Crystal  Symmetry  Case  Functional  Result  experimental value
PtPdSb2  P-3m1  -  OFR2  atomic volume 20.4 Å³ per atom  -
ordered Mg0.5Zn0.5O  I41/amd  -1.6% uniaxial strain along [001]  HSE06 hybrid DFT  theoretical minimum direct energy gap 4.939 eV  Mg0.5Zn0.5O (alloy, P63mc): band gap 4.5 eV (film)